Relaxed structures from a DFT study of interstitial Pt in AlP (F-43m)

They can include metastable forms and reference structures, such as a clean host or a free molecule. Learned potentials proposed many of the starting structures, and made any amorphous part.

A periodic cell (Al27P27Pt), relaxed in r2SCAN with forces of up to 0.13 eV/Å left:
55
Lattice="-8.2175 0 8.2175 0 8.2175 8.2175 -8.2175 8.2175 0" pbc="T T T"
Al -0.029 2.724 2.699
P -4.108 4.118 4.071
P -6.863 6.849 4.077
P -9.604 9.591 4.075
Al -2.745 2.749 5.441
Al -5.5 5.463 5.441
Al -8.242 8.211 5.44
Al -2.788 8.21 5.477
Al -5.446 10.87 5.5
P -6.867 4.115 6.828
P -4.134 6.822 6.824
P -9.614 6.86 6.819
P -12.338 9.61 6.814
P -6.877 9.563 6.832
P -9.598 12.338 6.808
Al -2.823 10.856 8.128
Al -5.495 2.746 8.188
Al -8.263 5.474 8.186
Al -2.75 5.467 8.195
Al -10.976 8.236 8.181
Al -5.487 8.205 8.174
Al -8.231 10.969 8.182
P -9.731 4.061 9.419
P -12.342 6.866 9.549
P -6.865 6.894 9.548
P -9.614 9.615 9.543
P -15.081 9.6 9.555
P -4.148 9.557 9.573
P -12.353 12.333 9.561
P -6.858 12.335 9.553
P -9.6 15.063 9.558
Al -10.975 5.487 10.909
Al -5.485 5.478 10.949
Al -13.72 8.216 10.918
Al -2.748 8.207 10.934
Al -8.238 8.272 10.928
Al -10.978 10.966 10.93
Al -5.491 10.967 10.929
Al -8.232 13.692 10.929
Pt -8.302 5.23 10.975
P -9.617 6.93 12.316
P -12.33 9.565 12.287
P -6.856 9.609 12.308
P -9.606 12.33 12.301
P -12.339 15.078 12.31
P -14.966 12.289 12.404
Al -8.213 5.485 13.676
Al -5.487 8.232 13.671
Al -8.236 10.964 13.674
Al -10.975 13.693 13.673
P -9.594 9.559 15.021
P -12.346 12.315 15.033
P -15.069 15.083 15.038
Al -8.225 8.214 16.415
Al -13.705 13.7 16.402

A periodic cell (Al27P27Pt), relaxed in r2SCAN with forces of up to 0.24 eV/Å left:
55
Lattice="-8.2175 0 8.2175 0 8.2175 8.2175 -8.2175 8.2175 0" pbc="T T T"
Al -5.496 5.51 0.018
Al -5.503 8.223 2.743
Al -0.051 2.755 2.779
Al -2.698 5.396 2.81
P -4.144 4.087 4.125
P -6.881 6.857 4.096
P -9.613 9.57 4.111
Al -0.058 5.435 5.441
Al -2.725 2.756 5.459
Al -5.511 5.487 5.468
Al -8.241 8.21 5.486
Al -2.778 8.226 5.469
Al -5.497 10.959 5.49
P -6.897 4.128 6.826
P -9.632 6.853 6.844
P -4.14 6.854 6.84
P -6.877 9.593 6.849
P -12.347 9.652 6.774
P -9.61 12.327 6.857
Al -5.519 2.776 8.186
Al -8.257 5.484 8.211
Al -2.769 5.488 8.213
Al -10.992 8.214 8.218
Al -5.507 8.219 8.214
Al -0.055 8.238 8.2
Al -8.235 10.96 8.226
Al -2.781 10.965 8.209
Pt -13.652 8.151 8.284
P -9.602 4.09 9.581
P -6.882 6.851 9.577
P -9.624 9.6 9.576
P -4.14 9.595 9.584
P -15.145 9.674 9.597
P -12.358 12.335 9.575
P -6.876 12.352 9.582
P -9.614 15.077 9.581
P -12.243 6.784 9.714
Al -5.511 5.48 10.946
Al -8.256 8.221 10.936
Al -10.991 10.964 10.944
Al -5.515 10.963 10.943
Al -2.775 8.215 10.951
Al -8.252 13.704 10.952
P -9.608 6.859 12.332
P -12.357 9.605 12.319
P -6.899 9.604 12.301
P -15.08 12.321 12.326
P -9.628 12.339 12.313
P -12.358 15.063 12.321
Al -5.529 8.229 13.654
Al -8.26 10.969 13.678
Al -10.991 13.698 13.693
P -9.634 9.611 15.045
P -15.17 15.058 14.99
P -12.365 12.353 15.072

A periodic cell (Al27P27Pt, charge +2), relaxed in r2SCAN with forces of up to 0.18 eV/Å left:
55
Lattice="-8.2175 0 8.2175 0 8.2175 8.2175 -8.2175 8.2175 0" pbc="T T T"
Al -5.52 5.513 0.073
Al -2.633 0.043 2.631
Al -8.197 5.473 2.747
Al -2.743 5.474 2.744
Al -5.48 8.183 2.733
Al -5.464 2.75 2.752
P -4.102 4.116 4.106
P -6.843 6.835 4.114
P -9.572 9.592 4.117
Al -10.809 5.574 5.362
Al -5.477 10.748 5.448
Al -5.498 0.085 5.503
Al -8.196 2.738 5.488
Al -2.747 2.752 5.47
Al -5.473 5.468 5.479
Al -0.07 5.51 5.52
Al -8.21 8.196 5.464
Al -2.732 8.181 5.484
P -6.843 4.111 6.847
P -4.113 6.837 6.851
P -9.587 6.855 6.877
P -6.884 9.55 6.894
P -12.312 9.608 6.858
P -9.606 12.311 6.862
Al -10.871 2.682 8.236
Al -5.484 2.738 8.201
Al -8.201 5.464 8.209
Al -2.746 5.473 8.203
Al -10.966 8.235 8.229
Al -5.464 8.192 8.223
Al -8.233 10.969 8.237
P -9.587 4.118 9.58
P -12.311 6.85 9.591
P -6.873 6.854 9.597
P -15.043 9.563 9.571
P -9.59 9.592 9.593
P -4.113 9.59 9.578
P -12.318 12.303 9.57
P -6.856 12.31 9.608
P -9.56 15.031 9.564
Al -5.379 5.554 10.829
Al -8.227 2.696 10.864
Al -8.228 8.234 10.97
Al -10.96 10.952 10.964
P -9.591 6.848 12.312
P -12.296 9.52 12.298
P -6.853 9.607 12.315
P -9.561 12.303 12.317
P -12.31 15.209 12.316
P -15.211 12.242 12.411
Pt -13.257 13.224 13.293
P -9.571 9.566 15.043
P -15.061 15.074 15.062
P -12.417 12.236 15.223
Al -8.208 8.216 16.424

A periodic cell (Al64P64Pt, charge +2), relaxed in r2SCAN:
129
Lattice="-10.9567 0 10.9567 0 10.9567 10.9567 -10.9567 10.9567 0" pbc="T T T"
Al -5.468 2.747 2.746
Al -8.212 5.482 2.744
P -12.352 12.369 4.049
P -4.097 4.112 4.116
P -6.842 6.854 4.11
P -9.579 9.546 4.101
Al -10.848 11.105 5.278
Al -5.469 5.484 5.476
Al -8.193 8.207 5.501
Al -5.465 10.958 5.491
Al -13.687 13.707 5.486
P -6.851 4.117 6.832
P -9.54 6.795 6.839
P -4.105 6.854 6.844
P -12.261 9.239 6.824
P -15.123 12.371 6.824
P -12.328 15.089 6.843
P -6.825 9.577 6.856
P -9.514 12.337 6.896
Pt -11.565 11.156 7.642
Al -10.949 2.73 8.223
Al -5.521 2.76 8.218
Al -8.192 5.448 8.24
Al -2.737 5.506 8.217
Al -5.46 8.209 8.232
Al -2.733 10.952 8.223
Al -10.945 13.82 8.235
Al -10.852 8.069 8.31
Al -8.149 10.925 8.261
Al -13.906 11.133 8.357
P -9.578 4.095 9.598
P -12.33 6.807 9.624
P -6.836 6.841 9.595
P -15.074 9.561 9.603
P -9.556 9.562 9.614
P -4.101 9.585 9.595
P -17.806 12.321 9.588
P -6.825 12.33 9.607
P -15.079 15.082 9.566
P -9.547 15.088 9.613
P -12.318 17.806 9.591
P -12.259 12.361 9.67
Al -16.424 5.486 10.96
Al -10.935 5.456 10.978
Al -19.174 8.223 10.955
Al -13.669 8.215 10.977
Al -8.184 8.195 10.989
Al -10.907 10.925 11.026
Al -16.452 10.962 10.969
Al -5.461 10.952 10.967
Al -19.169 13.685 10.965
Al -8.191 13.694 10.977
Al -13.755 13.775 10.982
Al -16.436 16.437 10.97
Al -10.951 16.45 10.962
Al -13.694 19.168 10.956
P -12.339 4.119 12.321
P -9.578 6.842 12.338
P -15.057 6.858 12.329
P -17.804 9.583 12.337
P -12.315 9.582 12.349
P -6.833 9.586 12.335
P -20.546 12.32 12.328
P -15.056 12.318 12.32
P -9.558 12.329 12.346
P -4.107 12.337 12.325
P -17.799 15.056 12.333
P -12.312 15.061 12.323
P -6.834 15.078 12.335
P -15.058 17.797 12.331
P -9.579 17.808 12.328
P -12.324 20.541 12.319
Al -10.955 2.762 13.657
Al -13.693 5.487 13.703
Al -16.423 8.22 13.705
Al -10.94 8.211 13.713
Al -5.479 8.209 13.69
Al -19.173 10.963 13.69
Al -13.684 10.959 13.71
Al -8.198 10.953 13.711
Al -2.742 10.954 13.662
Al -16.439 13.694 13.703
Al -10.949 13.686 13.703
Al -19.161 16.437 13.697
Al -13.707 16.414 13.69
Al -10.969 19.164 13.673
P -12.316 17.778 15.047
P -15.082 20.568 15.044
P -12.327 6.858 15.069
P -15.064 9.598 15.067
P -9.575 9.588 15.07
P -17.822 12.318 15.087
P -12.317 12.326 15.069
P -6.842 12.336 15.066
P -15.063 15.048 15.068
P -20.563 15.082 15.056
P -9.587 15.068 15.059
P -17.795 17.8 15.07
Al -13.793 19.104 16.324
Al -10.954 5.509 16.436
Al -13.692 8.23 16.439
Al -10.949 10.953 16.439
Al -5.506 10.953 16.431
Al -13.688 13.684 16.44
Al -8.223 13.696 16.431
Al -19.152 13.781 16.398
Al -16.43 16.425 16.425
Al -10.954 16.413 16.44
Al -19.171 19.171 16.434
P -12.32 9.59 17.808
P -15.059 12.326 17.812
P -9.584 12.327 17.802
P -17.795 15.073 17.819
P -12.32 15.056 17.808
P -20.535 17.811 17.81
P -15.069 17.794 17.815
P -17.81 20.545 17.805
Al -10.954 8.222 19.175
Al -8.225 10.957 19.174
Al -16.421 13.69 19.179
Al -13.684 16.418 19.173
Al -19.158 16.46 19.178
Al -16.449 19.176 19.162
P -12.326 12.328 20.545
P -15.065 15.073 20.541
P -17.792 17.817 20.55
P -20.542 20.545 20.545
Al -10.958 10.956 21.905
Al -13.696 13.697 21.905

A periodic cell (Al64P64Pt), relaxed in r2SCAN with forces of up to 0.12 eV/Å left:
129
Lattice="-10.9567 0 10.9567 0 10.9567 10.9567 -10.9567 10.9567 0" pbc="T T T"
Al -0.01 0.01 0.007
Al -2.731 2.729 0
Al -8.201 8.218 0.019
Al -5.407 5.398 0.052
Al -5.476 2.733 2.742
Al -0.001 2.73 2.728
Al -8.215 5.486 2.734
Al -2.738 5.478 2.739
Al -10.956 8.22 2.739
P -4.109 4.109 4.105
P -6.851 6.855 4.107
P -9.589 9.594 4.107
P -12.326 12.323 4.104
Al -5.429 0.029 5.429
Al -0.045 5.405 5.415
Al -8.216 2.748 5.475
Al -2.743 2.734 5.472
Al -10.956 5.482 5.476
Al -5.479 5.483 5.473
Al -13.694 8.217 5.482
Al -8.22 8.224 5.478
Al -10.958 10.958 5.48
Al -8.215 13.691 5.479
P -6.85 4.12 6.845
P -9.592 6.856 6.847
P -4.114 6.854 6.845
P -12.332 9.595 6.849
P -6.851 9.595 6.847
P -15.061 12.333 6.845
P -9.592 12.333 6.848
P -12.339 15.052 6.844
Al -8.219 0.048 8.208
Al -5.48 2.747 8.21
Al -10.965 2.752 8.217
Al -13.698 5.487 8.213
Al -8.222 5.487 8.217
Al -2.739 5.486 8.21
Al -16.407 8.226 8.235
Al -10.962 8.224 8.218
Al -5.483 8.224 8.216
Al -0.03 8.225 8.196
Al -13.696 10.965 8.221
Al -8.222 10.962 8.217
Al -10.961 13.698 8.219
Al -5.483 13.692 8.211
Al -8.219 16.392 8.226
P -9.593 4.12 9.586
P -12.333 6.855 9.586
P -6.852 6.856 9.587
P -15.066 9.613 9.598
P -9.593 9.595 9.587
P -4.113 9.596 9.584
P -17.804 12.349 9.593
P -12.33 12.335 9.59
P -6.853 12.334 9.586
P -15.067 15.074 9.579
P -9.602 15.069 9.595
P -12.332 17.812 9.585
Al -8.223 2.75 10.957
Al -10.962 5.487 10.956
Al -5.48 5.482 10.952
Al -13.702 8.225 10.955
Al -8.224 8.225 10.956
Al -2.744 8.223 10.952
Al -16.44 10.975 10.962
Al -10.963 10.962 10.959
Al -5.485 10.959 10.954
Al -13.698 13.709 10.956
Al -8.224 13.699 10.956
Al -10.963 16.45 10.956
P -12.326 4.109 12.324
P -15.055 6.846 12.335
P -9.593 6.856 12.326
P -17.802 9.607 12.333
P -12.336 9.596 12.328
P -6.854 9.595 12.325
P -20.544 12.326 12.322
P -15.072 12.347 12.327
P -9.595 12.337 12.325
P -4.108 12.323 12.323
P -6.848 15.05 12.338
P -17.81 15.076 12.323
P -12.333 15.084 12.325
P -15.072 17.813 12.321
P -9.592 17.811 12.325
P -12.325 20.544 12.321
Al -8.22 5.488 13.692
Al -16.438 8.22 13.692
Al -10.963 8.226 13.694
Al -5.488 8.22 13.691
Al -19.173 10.964 13.699
Al -13.703 10.973 13.693
Al -8.226 10.967 13.691
Al -2.734 10.953 13.687
Al -16.441 13.711 13.699
Al -10.964 13.71 13.691
Al -13.704 16.447 13.697
P -20.535 15.046 15.045
P -12.333 6.846 15.057
P -15.064 9.589 15.057
P -9.608 9.616 15.054
P -17.803 12.33 15.065
P -12.336 12.347 15.062
P -6.848 12.331 15.06
P -15.077 15.085 15.068
P -9.585 15.073 15.06
P -17.814 17.816 15.064
P -12.326 17.811 15.066
P -15.053 20.535 15.05
Al -13.698 8.22 16.433
Al -8.241 8.235 16.4
Al -16.434 10.957 16.43
Al -10.971 10.977 16.431
Al -13.707 13.712 16.433
Al -16.45 16.451 16.443
P -20.688 17.782 17.704
P -12.343 9.61 17.795
P -15.07 12.332 17.799
P -9.603 12.351 17.796
P -17.807 15.061 17.802
P -12.33 15.076 17.802
P -15.07 17.814 17.805
P -17.778 20.656 17.755
Pt -18.953 18.848 18.98
Al -13.704 10.967 19.17
P -12.326 12.327 20.541
P -15.046 15.044 20.531
P -20.552 20.567 20.544
P -17.704 17.761 20.697

A periodic cell (Al64P64Pt, charge +1, net moment 1 μB), relaxed in r2SCAN with forces of up to 0.14 eV/Å left:
129
Lattice="-10.9567 0 10.9567 0 10.9567 10.9567 -10.9567 10.9567 0" pbc="T T T"
Al -0.014 0.019 0.01
Al -2.734 2.73 0.005
Al -5.396 5.415 0.031
Al -8.261 8.251 0.076
Al -2.731 0.01 2.729
Al -5.473 2.746 2.739
Al -0.007 2.731 2.733
Al -8.218 5.484 2.749
Al -2.741 5.47 2.74
Al -5.481 8.216 2.747
Al -8.229 10.96 2.75
Al -10.97 8.229 2.753
P -4.113 4.114 4.113
P -6.851 6.853 4.111
P -9.594 9.59 4.118
P -12.327 12.327 4.116
Al -5.4 0.036 5.388
Al -8.213 2.746 5.485
Al -2.736 2.748 5.473
Al -10.949 5.478 5.479
Al -5.482 5.485 5.482
Al -13.666 8.216 5.468
Al -8.221 8.22 5.483
Al -2.746 8.216 5.479
Al -5.479 10.949 5.478
Al -10.959 10.957 5.486
Al -8.219 13.665 5.467
P -4.112 6.853 6.849
P -6.851 9.589 6.849
P -15.061 12.329 6.849
P -12.319 15.079 6.847
P -6.852 4.12 6.85
P -9.592 6.854 6.85
P -12.329 9.589 6.852
P -9.59 12.326 6.853
Al -16.294 8.304 8.139
Al -8.244 0.071 8.241
Al -5.486 2.747 8.212
Al -10.966 2.752 8.226
Al -13.669 5.474 8.219
Al -8.222 5.487 8.221
Al -2.747 5.485 8.216
Al -10.956 8.221 8.221
Al -5.484 8.22 8.22
Al -0.063 8.241 8.25
Al -13.689 10.961 8.218
Al -8.219 10.953 8.219
Al -2.75 10.957 8.226
Al -10.969 13.686 8.212
Al -5.472 13.665 8.218
Al -8.262 16.271 8.194
P -9.592 4.119 9.591
P -12.325 6.852 9.59
P -6.852 6.854 9.59
P -15.059 9.607 9.626
P -9.59 9.591 9.589
P -4.119 9.59 9.593
P -12.333 12.33 9.592
P -6.853 12.326 9.591
P -17.805 12.35 9.604
P -9.626 15.039 9.635
P -15.068 15.064 9.578
P -12.352 17.806 9.607
Al -5.48 5.479 10.947
Al -8.228 2.753 10.964
Al -10.959 5.482 10.96
Al -13.68 8.211 10.97
Al -8.222 8.221 10.955
Al -2.753 8.228 10.968
Al -16.453 10.979 10.977
Al -10.957 10.958 10.956
Al -5.486 10.955 10.96
Al -13.703 13.702 10.959
Al -8.213 13.68 10.974
Al -10.984 16.449 10.981
P -12.328 4.109 12.325
P -15.058 6.85 12.334
P -9.59 6.853 12.326
P -17.804 9.602 12.347
P -12.329 9.597 12.328
P -6.854 9.589 12.33
P -20.547 12.33 12.33
P -15.07 12.34 12.335
P -9.595 12.326 12.335
P -4.117 12.327 12.326
P -17.803 15.068 12.32
P -12.342 15.067 12.339
P -6.849 15.071 12.326
P -15.069 17.801 12.319
P -12.328 20.551 12.326
P -9.612 17.804 12.355
Al -8.218 5.475 13.671
Al -10.968 8.214 13.682
Al -5.475 8.215 13.671
Al -13.701 10.963 13.698
Al -8.223 10.957 13.693
Al -16.443 13.705 13.705
Al -10.962 13.701 13.701
Al -13.709 16.441 13.706
P -20.525 15.048 15.044
P -17.8 17.801 15.038
P -15.042 20.522 15.04
P -12.337 6.851 15.052
P -15.064 9.586 15.063
P -9.623 9.604 15.063
P -17.804 12.316 15.061
P -12.339 12.339 15.068
P -6.851 12.332 15.055
P -15.078 15.076 15.076
P -9.581 15.062 15.067
P -12.319 17.8 15.065
Al -8.195 8.254 16.331
Al -10.978 5.434 16.35
Al -10.979 10.976 16.448
Al -13.707 13.704 16.441
Al -16.451 16.446 16.446
P -12.345 9.598 17.804
P -15.064 12.316 17.803
P -9.607 12.35 17.803
P -17.792 15.015 17.787
P -12.322 15.067 17.801
P -20.68 17.765 17.821
P -15.026 17.795 17.788
P -17.795 20.697 17.768
Pt -18.68 18.691 18.773
P -12.332 12.33 20.543
P -15.045 15.046 20.522
P -20.557 20.563 20.555
P -17.84 17.747 20.722

A periodic cell (Al64P64Pt, charge +2), relaxed in r2SCAN with forces of up to 0.11 eV/Å left:
129
Lattice="-10.9567 0 10.9567 0 10.9567 10.9567 -10.9567 10.9567 0" pbc="T T T"
Al -5.459 2.717 2.75
P -6.675 6.772 4.005
P -4.073 4.076 4.103
P -9.609 9.627 4.083
P -12.323 12.333 4.092
Pt -8.629 5.976 5.087
Al -8.212 8.362 5.424
Al -8.171 2.663 5.528
Al -5.393 5.431 5.503
Al -16.422 10.944 5.491
Al -10.964 10.998 5.477
Al -13.673 13.68 5.489
Al -10.955 16.438 5.482
P -12.348 9.623 6.823
P -9.58 12.336 6.844
P -6.833 4.097 6.864
P -4.09 6.848 6.856
P -6.844 9.571 6.852
P -15.063 12.329 6.851
P -12.319 15.062 6.851
P -9.7 6.759 7.031
Al -10.946 2.717 8.238
Al -13.701 5.498 8.216
Al -16.433 8.22 8.22
Al -5.47 8.194 8.224
Al -19.161 10.943 8.232
Al -13.703 10.974 8.226
Al -8.219 10.977 8.213
Al -2.743 10.952 8.22
Al -16.411 13.684 8.24
Al -10.955 13.697 8.219
Al -13.683 16.427 8.222
Al -8.193 5.426 8.305
Al -10.996 8.356 8.251
P -9.594 4.074 9.626
P -6.84 6.849 9.605
P -12.309 6.855 9.576
P -15.064 9.59 9.59
P -9.57 9.624 9.611
P -4.114 9.58 9.582
P -17.8 12.329 9.59
P -12.325 12.332 9.591
P -6.835 12.323 9.574
P -15.058 15.069 9.594
P -9.584 15.065 9.58
P -12.33 17.811 9.581
Al -16.425 10.975 10.95
Al -8.227 13.677 10.928
Al -10.963 16.433 10.928
Al -13.692 2.747 10.961
Al -16.441 5.495 10.955
Al -10.945 5.487 10.967
Al -13.693 8.244 10.959
Al -8.215 8.219 10.968
Al -2.74 8.217 10.954
Al -10.964 10.976 10.971
Al -5.476 10.951 10.953
Al -0.006 10.954 10.961
Al -19.162 13.68 10.98
Al -13.696 13.699 10.956
Al -16.43 16.427 10.969
P -12.332 4.128 12.322
P -15.077 6.853 12.343
P -9.584 6.855 12.331
P -17.83 9.623 12.304
P -12.322 9.591 12.331
P -6.849 9.594 12.325
P -20.561 12.335 12.327
P -15.06 12.333 12.329
P -9.579 12.334 12.333
P -4.103 12.322 12.317
P -6.833 15.01 12.302
P -17.801 15.063 12.334
P -12.335 15.087 12.318
P -15.072 17.812 12.322
P -9.607 17.826 12.284
P -12.326 20.537 12.327
Al -8.167 16.49 13.535
Al -16.397 8.359 13.649
Al -10.997 13.689 13.645
Al -10.959 2.761 13.693
Al -13.686 5.486 13.709
Al -10.951 8.221 13.702
Al -5.484 8.22 13.694
Al -8.218 10.949 13.702
Al -19.176 11.001 13.686
Al -13.678 10.979 13.688
Al -2.735 10.954 13.69
Al -16.434 13.697 13.698
Al -19.169 16.439 13.698
Al -13.726 16.434 13.688
Al -10.958 19.171 13.692
P -12.372 17.829 15.042
P -12.322 6.856 15.068
P -15.04 9.624 15.082
P -9.582 9.588 15.071
P -17.808 12.335 15.072
P -12.313 12.339 15.072
P -6.829 12.303 15.066
P -9.565 14.967 15.101
P -20.545 15.078 15.064
P -15.073 15.066 15.069
P -17.804 17.81 15.065
P -15.069 20.551 15.056
Al -13.684 8.219 16.438
Al -16.436 10.978 16.434
Al -10.951 10.95 16.436
Al -19.176 13.716 16.433
Al -13.722 13.678 16.423
Al -16.44 16.441 16.434
Al -19.17 19.172 16.44
Al -13.723 19.189 16.433
Al -11.128 16.48 16.475
P -12.327 9.594 17.804
P -15.076 12.325 17.818
P -9.588 12.301 17.828
P -12.358 15.01 17.828
P -17.804 15.076 17.805
P -20.545 17.809 17.805
P -15.067 17.81 17.804
P -17.8 20.542 17.81
Al -10.958 8.219 19.169
Al -16.436 13.715 19.174
Al -19.176 16.441 19.169
P -17.805 17.809 20.543
P -20.554 20.55 20.54
P -12.336 12.322 20.55
P -15.06 15.08 20.551
Al -19.177 19.188 21.886

A periodic cell (Al27P27Pt, charge +2), relaxed in r2SCAN with forces of up to 0.13 eV/Å left:
55
Lattice="-8.2175 0 8.2175 0 8.2175 8.2175 -8.2175 8.2175 0" pbc="T T T"
Al -5.501 8.23 2.73
P -4.178 4.102 4.138
P -6.855 6.851 4.087
P -9.547 9.533 4.059
Pt -2.144 5.024 5.264
Al -5.439 0.007 5.447
Al -10.967 10.773 5.393
Al -8.223 2.761 5.464
Al -10.942 5.474 5.468
Al -5.539 5.504 5.495
Al -8.208 8.193 5.473
P -6.862 4.111 6.847
P -9.577 6.842 6.837
P -4.116 6.858 6.834
P -6.823 9.573 6.814
P -12.33 9.57 6.887
P -9.737 12.123 7.113
Al -5.502 2.75 8.214
Al -8.224 5.476 8.207
Al -10.933 8.183 8.216
Al -5.464 8.228 8.206
Al -2.786 5.526 8.287
Al -8.115 10.844 8.281
P -9.593 4.101 9.565
P -6.814 6.821 9.557
P -12.371 6.861 9.561
P -9.588 9.55 9.618
P -15.079 9.593 9.569
P -4.085 9.585 9.568
P -12.337 12.303 9.591
P -6.842 12.337 9.566
P -9.563 15.07 9.572
Al -10.951 5.501 10.84
Al -8.223 2.751 10.937
Al -8.085 8.243 10.897
Al -2.73 8.196 10.927
Al -5.471 10.942 10.885
Al -13.654 13.704 10.944
Al -8.216 13.693 10.946
Al -10.944 10.967 10.966
P -9.678 6.983 12.23
P -12.355 9.616 12.295
P -6.815 9.616 12.332
P -15.027 12.318 12.286
P -9.578 12.338 12.309
P -12.304 15.066 12.316
Al -8.019 5.668 13.474
Al -11.005 8.307 13.701
Al -13.677 10.972 13.693
P -9.585 9.609 15.043
P -12.32 12.338 15.049
P -15.058 15.103 15.054
Al -8.237 8.242 16.414
Al -10.96 10.961 16.405
Al -13.693 13.689 16.394

A periodic cell (Al64P64Pt), relaxed in r2SCAN:
129
Lattice="-10.9567 0 10.9567 0 10.9567 10.9567 -10.9567 10.9567 0" pbc="T T T"
Al -10.955 10.953 0.001
Al -2.735 0.01 2.737
Al -5.478 2.742 2.738
Al -8.218 5.482 2.737
Al -5.481 8.215 2.735
Al -8.222 10.954 2.733
P -4.11 4.115 4.105
P -6.849 6.85 4.108
P -9.591 9.59 4.105
P -12.322 12.339 4.104
Al -5.477 0.009 5.479
Al -8.219 2.745 5.481
Al -2.737 2.747 5.474
Al -10.956 5.479 5.478
Al -5.484 5.476 5.478
Al -13.694 8.229 5.476
Al -8.223 8.22 5.473
Al -2.744 8.212 5.48
Al -5.478 10.944 5.484
Al -10.956 10.967 5.473
P -4.108 6.842 6.845
P -9.596 6.863 6.842
P -12.327 9.602 6.844
P -6.852 9.586 6.846
P -15.066 12.339 6.846
P -9.586 12.335 6.844
P -12.325 15.072 6.848
P -6.852 4.115 6.853
Al -5.481 2.747 8.216
Al -13.693 5.483 8.216
Al -8.24 5.477 8.207
Al -16.431 8.219 8.212
Al -10.959 8.231 8.21
Al -5.457 8.235 8.192
Al -2.748 10.944 8.214
Al -19.171 10.956 8.218
Al -13.698 10.967 8.215
Al -8.216 10.966 8.213
Al -10.957 13.699 8.216
Al -13.698 16.434 8.221
Al -10.955 19.172 8.217
P -9.699 4.054 9.457
P -12.326 6.864 9.576
P -6.83 6.896 9.568
P -15.065 9.591 9.581
P -9.594 9.605 9.577
P -4.11 9.585 9.587
P -17.801 12.329 9.581
P -12.328 12.333 9.588
P -6.846 12.334 9.584
P -15.073 15.071 9.588
P -9.587 15.071 9.584
P -12.328 17.807 9.586
Al -10.964 5.481 10.936
Al -13.697 8.219 10.95
Al -13.692 2.747 10.954
Pt -8.286 5.228 11.011
Al -16.433 5.481 10.954
Al -19.173 8.218 10.954
Al -2.737 8.22 10.958
Al -8.218 8.262 10.958
Al -16.438 10.955 10.95
Al -10.958 10.964 10.958
Al -5.475 10.964 10.953
Al -19.175 13.674 10.952
Al -13.7 13.702 10.956
Al -8.216 13.702 10.954
Al -16.425 16.435 10.978
Al -10.956 16.437 10.955
P -12.317 4.116 12.319
P -15.063 6.851 12.323
P -17.805 9.59 12.323
P -12.33 9.589 12.323
P -6.839 9.606 12.333
P -20.546 12.328 12.324
P -15.051 12.306 12.321
P -9.588 12.335 12.325
P -4.106 12.334 12.322
P -12.328 15.069 12.324
P -6.847 15.071 12.325
P -15.062 17.82 12.332
P -9.588 17.808 12.324
P -12.327 20.547 12.327
P -9.618 6.929 12.358
P -17.68 15.015 12.437
Al -10.951 2.748 13.688
Al -13.694 5.476 13.688
Al -10.996 8.245 13.733
Al -5.472 8.232 13.697
Al -13.691 10.946 13.696
Al -8.22 10.965 13.696
Al -10.96 13.699 13.696
Al -19.153 16.441 13.705
Al -13.698 16.436 13.694
Al -10.96 19.174 13.696
Al -16.374 13.616 13.76
P -12.336 6.843 15.072
P -15.067 9.582 15.065
P -9.586 9.59 15.067
P -17.811 12.305 15.081
P -12.327 12.322 15.063
P -6.85 12.333 15.066
P -20.539 15.074 15.054
P -15.055 15.063 15.076
P -9.587 15.068 15.064
P -17.794 17.822 15.066
P -12.33 17.807 15.067
P -15.062 20.558 15.064
Al -8.213 8.22 16.434
Al -10.96 10.947 16.428
Al -19.174 13.704 16.429
Al -13.697 13.689 16.433
Al -21.908 16.434 16.431
Al -16.435 16.439 16.431
P -12.329 9.581 17.803
P -15.068 12.322 17.803
P -9.585 12.306 17.787
P -17.804 15.07 17.8
P -12.339 15.063 17.791
P -20.543 17.808 17.8
P -15.061 17.809 17.798
P -17.802 20.548 17.802
Al -11.025 13.616 19.11
Al -16.433 13.7 19.17
Al -19.172 16.439 19.171
P -12.346 12.305 20.547
P -15.063 15.07 20.54
P -17.802 17.808 20.54
P -20.543 20.546 20.542
